crystal; space group; case; method; calculated band gap [eV]; experimental value
D023 zirconium trialuminide; No. 139; biaxial ε∥ = +1.5%, (001) plane; TPSS; 0.0; unstrained ZrAl3 (tetragonal, I4/mmm): band gap 0 eV (a metal, no gap)
tetragonal GeSi3O8; No. 81; biaxial ε∥ = +2.4%, (001) plane; DFT-PBEsol; 5.1; -
orthorhombic Zr2TiSiO8; No. 35; -; HSEsol; 3.7; -
orthorhombic hafnium germanate (HfGeO4); No. 65; -; GW (G₀W₀@PBE); 3.5; -
tetragonal Sn2PbBaO6; No. 123; lattice fixed to that of BaPbTi2O6; DFT (LDA); 2.1; -
orthorhombic barium titanate (BaTiO3); No. 20; ε_biax = +2.4% in the (001) plane, all other strains zero; DFT-PBE; 2.1; unstrained BaTiO3 (P4mm): band gap 3.2 eV
rhombohedral GaSc2YN4; No. 166; lattice fixed to that of YSc2InN4; DFT (LDA); 0.5; -
zirconium diselenide (ZrSe2); -; freestanding sheet, lattice fixed to that of PtSe2; DFT (LDA); 0.2; -
monoclinic Sn3Si3C4Ge2; No. 8; -; DFT-PBE; 0.0; -
hexagonal boron nitride (BN); No. 187; -; PBE0; 6.4; optical gap 6.04 eV (deep-UV cryogenic micro-photoluminescence of the exciton)
rhombohedral AlMg; No. 166; lattice fixed to that of InAl; WC; 0.0; unstrained AlMg (phase not stated): band gap 0 eV (metallic, no gap)
tetragonal NbTiO4; No. 119; uniaxial [110] strain of +1.6%; TPSS; 0.0; -
TaHfWC3; Imm2; on the lattice of TaNbWC3; DFT-PBE; 0.0; -
trigonal Mo3Ti2HfN6; No. 156; biaxial ε∥ = -1.6%, (0001) plane; DFT-r2SCAN; 0.0; -
rhombohedral Ga4P2AsSb; No. 160; lattice fixed to that of In4P2AsSb; DFT-HSE06; 0.0; -
LiNbO3-type ZnSnO3; R3c; -1% uniaxial strain along [11-20]; PBE0@PBE; 3.8; unstrained ZnSnO3 (R3c): band gap 3.4 eV
cubic AlInCu; No. 216; -; AM05; 0.0; -
HfZrS2Se2; -; freestanding sheet; HSE06@PBE; 1.6; -
MoSi2-type Au2Al; -; -; revPBE; 0.0; Au2Al (phase not stated): band gap 0 eV (metallic, no gap)
rhombohedral calcium titanate (CaTiO3); No. 160; -; GW (G₀W₀@PBE); 4.1; CaTiO3 (perovskite): band gap 3.5 eV (approximate value)
Zr2TiS6; -; freestanding sheet; DFT-PBEsol; 0.5; -
orthorhombic Al5GaAs6; No. 25; -; GW (G₀W₀@PBE); 1.9; -
Na3ClI2; P-3m1; -; GW (G₀W₀@LDA); 5.2; -
orthorhombic Mn4Na4PAs3; No. 25; -; r²SCAN+rVV10; 0.0; -